Computed values

At the PBEsol level, FeCoPt3PdNi2 (space group Pmm2) (1 + 1 superlattice) (remark: doubtful: it includes the strain energy of another functional's geometry) shows a formation energy of -0.07 eV per atom.
At the SevenNet-0 (machine-learned potential) level, MoN (space group P6₃/mmc, #194) shows a formation energy of -0.44 eV per atom. Measurements on MoN (phase not stated) find a formation enthalpy of -70 kJ/mol.
According to MACE-MPA-0 (machine-learned potential), an ultrathin sheet of Ce₂TeI₂ (remark: doubtful: it includes the strain energy of another functional's geometry) has a formation energy of -1.43 eV per atom.
According to PBE, cubic CsSnBr3 (space group Pm-3m) has a formation energy of -1.34 eV per atom.
At the PBEsol level, Ba2SnGeO6 (space group P4/mmm) (1 + 1 superlattice) shows a formation energy of -2.26 eV per atom.
According to LDA, 2H-CuInO₂ (space group P6₃/mmc, #194) has a formation energy of -1.29 eV per atom.
According to PBE, CoNiSi4 (space group P4/mmm) (remark: doubtful: it includes the strain energy of another functional's geometry) has a formation energy of -0.43 eV per atom.
At the SevenNet-0 (machine-learned potential) level, TaNb₅C₃N₃ (space group P-62m, #189) (2/2 SL) shows a formation energy of -0.73 eV per atom.
According to PBEsol, tetragonal perovskite PbTiO₃ (remark: doubtful: it relaxed to a cell whose proportions differ from the given one's by over 8%) has a formation energy of -2.43 eV per atom. In the lab, it shows a formation enthalpy of -1191 kJ/mol, or -2.468 eV/atom (single crystal, 298 K, Knudsen effusion mass spectrometry with DSC heat capacities).
According to PET-OMat-S (machine-learned potential), RbLiS (space group P4/nmm) has a formation energy of -1.20 eV per atom.
According to PBE, CoCuIn (space group P3m1, #156) has a formation energy of 0.41 eV per atom.
According to PBE, La₂Bi (space group I4/mmm, #139) (remark: doubtful: it includes the strain energy of another functional's geometry) has a formation energy of -0.73 eV per atom.
According to vdW-DF2, SrPt2 (space group Fd-3m) (remark: doubtful: it includes the strain energy of another functional's geometry) has a formation energy of -0.99 eV per atom.
According to LDA, TiMoGe2 (space group P-6m2) (remark: doubtful: it includes the strain energy of another functional's geometry) has a formation energy of -0.28 eV per atom.
At the TPSS level, InNaO (space group P4/mmm, #123) (remark: doubtful: it includes the strain energy of another functional's geometry) shows a formation energy of -0.92 eV per atom.
According to LAK, Fe2CuPtNi4 (space group P2/m) (1 + 1 superlattice) (remark: doubtful: it includes the strain energy of another functional's geometry) has a formation energy of -0.05 eV per atom.
According to PBEsol, HfTiPdZn (space group P4/mmm) (4 + 4 superlattice) has a formation energy of -0.39 eV per atom.
At the PET-MAD-S 1.6 (machine-learned potential) level, WAlB (space group Cmcm) shows a formation energy of -0.34 eV per atom.
At the optB88-vdW level, ordered Ru₂ZnSn₀.₅Ge₀.₅ (space group P4/mmm, #123) (2/2 SL) shows a formation energy of 0.12 eV per atom.
At the PBEsol level, TaNbCN (space group Pmm2, #25) (2/2 SL) shows a formation energy of -0.82 eV per atom.
According to LDA, NbMoSe₂S₂ (space group P3m1, #156) (4/4 SL) (remark: doubtful: it includes the strain energy of another functional's geometry) has a formation energy of -0.94 eV per atom.
At the LDA level, Ag₃Au₃Sn₂ (space group P-6m2, #187) (remark: doubtful: it includes the strain energy of another functional's geometry) shows a formation energy of -0.05 eV per atom.
According to r2SCAN, ScTaO₄ (space group Cmmm, #65) (remark: doubtful: it includes the strain energy of another functional's geometry) has a formation energy of -3.46 eV per atom.
At the AM05 level, ordered AgTa₀.₅Nb₀.₅O₃ (space group R32, #155) (2/2 SL) (remark: doubtful: it includes the strain energy of another functional's geometry) shows a formation energy of -1.94 eV per atom.